Computed values

V12PbAs3 (Fm-3)
functional: PBEsol
formation energy: -0.33 eV/atom

hafnium titanium germanide HfTiGe (P6̄2m)
functional: PET-MAD-S 1.6 (machine-learned potential)
formation energy: -0.73 eV/atom

CuGeF₆ (R3̄)
functional: WC
remark: doubtful: it includes the strain energy of another functional's geometry
formation energy: -2.01 eV/atom

In₅GaAl₂N₄P₄ (Pm)
functional: PBEsol
formation energy: -0.22 eV/atom

SrCaIn₂Al₂Te₈ (P422)
functional: HSE06
formation energy: -0.92 eV/atom

ruthenium silicide Ru₂Si (Fm3̄m)
functional: r2SCAN-L
formation energy: -0.10 eV/atom

TiBiO3 (Pm-3m)
functional: r2SCAN
formation energy: -2.12 eV/atom

intermetallic In₂Sn (Fm3̄m)
functional: PET-MAD-S 1.6 (machine-learned potential)
formation energy: 0.08 eV/atom

gold copper lead telluride Au₂CuPbTe₄ (I4̄2m)
functional: optB88-vdW
remark: doubtful: it includes the strain energy of another functional's geometry
formation energy: -0.02 eV/atom

CaAl2P2 (P63/mmc)
functional: PBEsol
formation energy: -0.75 eV/atom

tin ditelluride (P6₃mc)
functional: RPA@r2SCAN
formation energy: -0.13 eV/atom

SiSSe (Ima2)
functional: PBEsol+D3
formation energy: -0.57 eV/atom

Y2Ru3Ag (R-3m)
functional: PET-OMat-S (machine-learned potential)
formation energy: -0.19 eV/atom

AlB2-type CrB2 (P6/mmm)
functional: PBEsol
formation energy: -0.37 eV/atom
experimental value: formation enthalpy -119 kJ/mol, or -0.412 eV per atom (at 298 K, by solute-solvent drop calorimetry)

Hf2CrIr (P4/mmm)
functional: OFR2
formation energy: -0.50 eV/atom

intermetallic WNi₄Al (F4̄3m)
functional: HSE06
remark: doubtful
formation energy: 0.02 eV/atom

intermetallic Ti₃MoCo₄ (R3̄m)
functional: r2SCAN
formation energy: -0.30 eV/atom

CrAuTe4 (P2/m)
functional: r2SCAN
remark: doubtful: it includes the strain energy of another functional's geometry
formation energy: -0.23 eV/atom

BaSrPd₂Rh₄In₈ (P2/m)
functional: PET-OMat-S (machine-learned potential)
formation energy: -0.41 eV/atom

ZnAl2B6 (P6/mmm)
functional: PET-OMAD-S (machine-learned potential)
formation energy: 0.08 eV/atom

lanthanum lutetium iridium selenide LaLu₅IrSe₂ (Amm2)
functional: PBEsol
formation energy: -0.86 eV/atom

intermetallic TaIr₂ (Fd3̄m)
functional: HSE06
formation energy: -0.29 eV/atom

hafnium manganese cadmium carbide Hf₂MnCdC (P4/mmm)
functional: HSE06
remark: doubtful: it includes the strain energy of another functional's geometry
formation energy: 0.03 eV/atom

Ba2SrIn3Ge3H3 (R3)
functional: PBEsol
formation energy: -0.47 eV/atom

HgBe2SeTe2 (C222)
functional: HSE06
formation energy: -0.23 eV/atom

strontium metaniobate (Pmma)
functional: PBEsol
formation energy: -2.90 eV/atom

strontium gold copper phosphide Sr₂AuCuP₂ (P6̄m2)
functional: HSE06
formation energy: -0.94 eV/atom

intermetallic Ni₆Mn₅Fe (C2/m)
functional: HSE06
remark: doubtful: it relaxed to a cell whose proportions differ from the given one's by over 8%
formation energy: -0.22 eV/atom

copper scandium telluride CuScTe₂ (I4̄2d)
functional: HSE06
remark: doubtful: it includes the strain energy of another functional's geometry
formation energy: -0.82 eV/atom

copper nickel vanadium sulfide CuNi₂VS₄ (P4̄2m)
functional: PBEsol
formation energy: -0.63 eV/atom

CaY2Pt3 (P4/mmm)
functional: PET-OMat-S (machine-learned potential)
formation energy: -1.13 eV/atom

intermetallic Er₃Co₂Zn (P4/mmm)
functional: PET-OMat-S (machine-learned potential)
formation energy: -0.25 eV/atom